At the r2SCANh level, HgTi2O5 (space group P-1) (remark: without LO-TO splitting) shows a maximum zone-center phonon frequency (no LO-TO splitting) of 876 1/cm.
At the r2SCAN+rVV10 level, the (11-20) face of Ba₃CaTe₂S₃ (space group P6₃/m, No. 176) shows a γ_surf of 0.52 J m⁻².
At the r2SCAN+rVV10 level, 2H-tungsten disulphide (temperature: 300) shows a c-axis lattice thermal conductivity at room temperature from the Boltzmann transport equation with r2SCAN of 1.90 W m-1 K-1 and an isotope effect P = κ_pure/κ_nat − 1 on the lattice thermal conductivity at room temperature in vdW-corrected r2SCAN of 32.5 %. In the lab, it shows a thermal conductivity of 2.9 W/(m K) (along c, 295 K, frequency-domain thermoreflectance).
At the DD-RSH-CAM with spin-orbit coupling level, InGaAlSb3 (space group Imm2) shows a calculated band gap of 0.81 eV.
At the DFT (r2SCAN) level, the (112) face of MgAgAl (space group Cmcm, No. 63) shows a γ_surf of 1.00 J m⁻².
According to r2SCAN+rVV10, CuSi₂BS₆ (space group I-42d, No. 122) has a cell volume per atom of 17.9 Å^3/atom.
According to r2SCAN+U, W2O5 (space group Pba2) has a shear modulus G of 89 GPa and a Young's modulus of 231 GPa.
At the MPB, on r2SCAN+rVV10 with the gap of HSE06 level, B4 magnesium sulphide shows a shortest wavelength with anomalous dispersion in a waveguide of 719 nm.
According to r2SCAN+rVV10, the (001) surface of α-CF4 (space group C2/c) has a γ_surf of 0.09 J m⁻².
At the r2SCAN+U level, Pt₂TiO₆ (space group C2/m, No. 12) shows a magnetic moment per atom of 0.00 Bohr magnetons per atom.
According to hybrid DFT (HSE06), AuSbS₂ (space group C2/c, No. 15) has a calculated direct band gap of 2.09 eV and a calculated band gap in the presence of spin-orbit coupling of 2.00 eV.
At the DFT (r2SCAN) level, V₃NiB₅ (space group Cmcm, No. 63) shows a shear modulus G of 200 GPa and a Young's modulus of 486 GPa.